VTiHf3N5 (Imm2), -1% uniaxial strain along [010]
functional: PET-MAD-S 1.6 (machine-learned potential)
atomic volume: 10.6 Å³ per atom

In2BAlN4 (Cm)
functional: PET-MAD-S 1.6 (machine-learned potential)
atomic volume: 11.8 Å³ per atom

FeCaSi2O6 (C2/c)
functional: PET-OMat-S (machine-learned potential)
atomic volume: 11.8 Å³ per atom
measured: volume = 11.27 Å³/atom (diffraction)

Sn2AgCo5 (Amm2), at 5 GPa
functional: PBEsol
atomic volume: 12.9 Å³ per atom